Simulation summary

* hexagonal MgPt₂Ge (space group P6₃/mmc, No. 194): DFT (r2SCAN) bulk elastic modulus 149 GPa
* orthorhombic In₂SnSe₄ (space group Fddd, No. 70): r2SCAN+rVV10 ΔHf -0.57 eV/atom
* orthorhombic Sr₃Pd₂P₃ (space group Cmcm, No. 63): DFT (r2SCAN) ΔHf -1.12 eV/atom
* orthorhombic Sr₂PbO₄ (space group Pbam, No. 55): hybrid DFT (HSE06) calculated minimum direct band gap 2.95 eV, bandgap calculated with spin–orbit coupling (SOC) 2.76 eV, crystal density 6.81 g cm⁻³, energy above the convex hull of competing phases -36 meV per atom [experimental value: optical gap = 1.75 eV (roughly, at room temperature, by diffuse reflectance, on a powder)]
* tetragonal Sc₂Ir₅BeB₂ (space group P4/mbm, No. 127), (101)-oriented surface: DFT (r2SCAN) surface energy per unit area 2.56 J m-2
* tetragonal Nd₅Ir₂Bi (space group I4/mcm, No. 140): DFT (r2SCAN) (remark: 4f moments left out) net magnetic moment μ 0.05 Bohr magnetons per atom
* rhombohedral BaLa₃Te₄ (space group R-3m, No. 166): r2SCAN+rVV10 ΔHf -1.90 eV/atom
* orthorhombic Ac₂InTe (space group Cmcm, No. 63): DFT (r2SCAN) maximum local moment m_max 0.08 Bohr magnetons, volume magnetization μ0M 0.00 T, absolute value of the spin polarization at EF 0.00 %, min(E_non-FM) − EFM -6 meV per magnetic atom
* half-Heusler LiInGe (space group F-43m, No. 216): r2SCAN+rVV10 net magnetic moment μ 0.00 Bohr magnetons per atom
* SrPdGa3 (space group Cmcm), (101) surface: DFT (r2SCAN) vacuum work function 3.79 eV
* Mg4HgS5 (space group R3m): hybrid DFT (HSE06) volume 23.3 Å^3/atom
* rhombohedral Ba₂SrWO₆ (space group R-3, No. 148): hybrid DFT (HSE06) volume 15.8 Å^3/atom
* La3PdCu3 (space group Imm2): DFT (r2SCAN) bulk elastic modulus 54 GPa
* monoclinic HgCd₂O₃ (space group C2/m, No. 12): DFT (r2SCAN) volume 14.7 Å^3/atom
* orthorhombic NiPdSi₂ (space group Pmc2₁, No. 26): DFT (r2SCAN) bulk elastic modulus 172 GPa
* rhombohedral Ba₂Zr₇O₁₆ (space group R-3, No. 148): r2SCAN+rVV10 net magnetic moment μ 0.00 Bohr magnetons per atom